Computed values

Crystal; Space group; measured; Functional; Calculated energy band gap [eV]
K2PdBi2; Cmcm; -; r²SCAN+rVV10; 0.47
MnCuRbS2; Cmme, no. 67; -; HSE06; 2.96
Ga2SrAs2; P2/m, no. 10; -; HSE06; 0.87
Ga2SrTe4; I-4, no. 82; Ga2SrTe4 (I4/mcm): band gap 0.93 eV (powder, 295 K, diffuse reflectance); HSE06; 2.41
ZrS3; P21/m; optical gap 2.17 eV (monoclinic, single crystal, optical transmission); HSE06; 1.94
CaTe3O8; C2/c, no. 15; -; DD-r²SCANH with spin-orbit coupling; 4.47
K3PS4 (potassium tetrathiophosphate); Pnma, no. 62; -; HSE06; 4.03
CdAg2SiTe4; I-42m, no. 121; -; HSE06; 1.07